First-principles data

When tetragonal CrReS6 (P4/m, tetragonal) (at 10 GPa) is calculated with r2SCAN, the cell volume per atom is 18 Å³ per atom. We ran SevenNet-l3i5 (machine-learned potential) on monoclinic InGaPAs (Cm, monoclinic) and found that its cell volume per atom is 25 Å³ per atom. When GeInSbS4 (I-4m2) is calculated with PBE, the cell volume per atom is 23 Å³ per atom. We ran PBE on orthorhombic HfSnS4 (Cmmm, orthorhombic) (biaxially strained by -0.8% in the (001) plane) and found that its cell volume per atom is 23 Å³ per atom. Experimentally, InS (Pnnm) has a volume of 23.29 Å³/atom (diffraction). We ran PBE+D3(BJ) on InS (P-6m2) and found that its cell volume per atom is 26 Å³ per atom. We ran PET-OMat-S (machine-learned potential) on rhombohedral Pd2Co3 (R-3m, rhombohedral) (biaxially strained by +0.8% in the (001) plane) and found that its cell volume per atom is 13 Å³ per atom. We ran GFN1-xTB (tight binding) on monoclinic ordered Ge0.625Si0.375 (Cm, monoclinic) (+3% [100] uniaxial strain) and found that its cell volume per atom is 24 Å³ per atom. We ran PBEsol on hexagonal ZrNiAl (P-62m, hexagonal) and found that its cell volume per atom is 16 Å³ per atom.